DFT results

cubic BaF2 [Fm-3m]
functional: DFT (PBEsol)
minimum optical phonon frequency ω_min at the Γ point (imaginary modes negative): 182.0 cm⁻¹
⟨ε_∞⟩: 2.416
direction-averaged n(0): 1.554
optical anisotropy Δn (n_e − n_o): 0.000
observed: electronic permittivity = 2.16, refractive index = 1.474 (CaF2 structure, at 589 nm)

tetragonal LiNaAsPN₄ [I4̄]
functional: LAK
calculated electronic band gap: 4.87 eV

tetragonal Ga₃PAs₂ [I4̄m2]
functional: DFT (PBE)
a-axis lattice constant: 4.009 Å
unit-cell parameter c: 16.99 Å
D_calc: 4.743 g/cm³
nearest-neighbor distance averaged over all atoms: 2.444 Å

willemite-II Si₃N₄, biaxially strained by -1.5% in the (111) plane
functional: DFT (PBE)
remark: without LO-TO splitting
ω_max(Γ): 938 cm⁻¹
observed: unstrained Si3N4 (P63/m): highest zone-centre phonon = 1047 cm⁻¹ (Raman)

monoclinic V₃HfO₈ [P2/m]
functional: CHGNet 0.3.0 (machine-learned potential)
remark: without LO-TO splitting
ω_max(Γ): 712 cm⁻¹

tetragonal CuRu₄Ta₂Ti₃ [P4mm], biaxially strained by -0.8% in the (001) plane
functional: MACE-MPA-0 (machine-learned potential)
E(ε) − E(0): 1.528 meV per atom
average of the two in-plane principal stresses (tension taken as positive): -2.063 GPa

WMoN [Imma], +3% shear strain between [100] and [001]
functional: PET-OMat-S (machine-learned potential)
E(ε) − E(0): 4.445 meV per atom
tangential stress: 3.843 GPa

Y3CF5 [P-62m]
functional: optB88-vdW
remark: doubtful
hole effective mass (harmonic mean over directions): 0.590 m₀

monoclinic In₆S₇ [P2₁/m]
functional: r2SCAN meta-GGA
E_f: -0.73 eV/atom

zincblende CdS, -1.5% axial strain in the [001] direction
functional: DFT (PBEsol)
remark: doubtful
⟨ε_∞⟩: 6.479
direction-averaged n(0): 2.545
observed: unstrained CdS (hawleyite, F-43m): refractive index = 2.5 (at 589 nm); unstrained CdS (zincblende, F-43m): electronic permittivity = 5.27

orthorhombic PbBaPI [Pmm2]
functional: DFT (PBEsol)
E_f: -0.65 eV/atom

tetragonal Al₂PtRh [P4/mmm], biaxially strained by -0.75% in the (001) plane
functional: r2SCAN meta-GGA
density of electronic states g(E) within roughly 0.2 eV on either side of the Fermi level: 0.403 states/eV per atom
average Fermi velocity: 5.851 10⁵ m/s
E(ε) − E(0): 1.776 meV per atom
average of the two in-plane principal stresses (tension taken as positive): -2.898 GPa

InBN2 [P-4m2]
functional: PBE+D3(BJ)
remark: without LO-TO splitting
ω_max(Γ): 882 cm⁻¹

Mg₂CaCl₆, 2D form
functional: PW91
electron affinity χ: 2.67 eV

orthorhombic GeSiO₄ [C222₁]
functional: HSE06 hybrid DFT
calculated smallest valence-to-conduction band gap at the same k-point: 6.321 eV

cubic Pd₅Ti [F4̄3m], using the ZrPd₅ cell parameters
functional: DFT (PBE)
nearest-neighbor distance averaged over all atoms: 2.751 Å
average distance from the Ti site to its 16 nearest neighbors: 3.086 Å

monoclinic AlAuRu₃B₇ [Pm], biaxially strained by +2% in the (001) plane
functional: DFT (PBEsol)
remark: doubtful
E(ε) − E(0): 8.205 meV per atom

anatase TiO2 [I41/amd], +2% biaxial strain in the (001) plane
functional: PBE0
calculated electronic band gap: 4.17 eV
observed: unstrained TiO2 (anatase, I41/amd): band gap = 3.2 eV

Si2N2O [Cmc21], -2% uniaxial strain along [100]
functional: PBE0@PBE
calculated electronic band gap: 7.52 eV

tetragonal TiZr₂HfS₈ [P4̄2m]
functional: HSE06 hybrid DFT
calculated electronic band gap: 1.55 eV

In2GeSiO7 [Cm], -0.8% biaxial strain in the (100) plane
functional: DFT (PBEsol)
a-axis lattice constant: 6.649 Å
lattice parameter b: 8.700 Å
unit-cell parameter c: 4.810 Å
D_calc: 5.393 g/cm³
nearest-neighbor distance averaged over all atoms: 1.760 Å
minimum distance from Ge to its nearest neighbors: 1.744 Å

trigonal HfWV₂N₄ [P3m1]
functional: PET-OMat-S (machine-learned potential)
compression modulus: 308 GPa

orthorhombic ZnSn₂CdO₄ [Imm2], P = 3 GPa
functional: r²SCAN+rVV10
a-axis lattice constant: 5.384 Å
lattice parameter b: 5.571 Å
unit-cell parameter c: 8.123 Å
D_calc: 6.533 g/cm³
nearest-neighbor distance averaged over all atoms: 2.079 Å

Mg2CdCl6 [C2/m]
functional: HSE06@PBE
calculated electronic band gap: 5.51 eV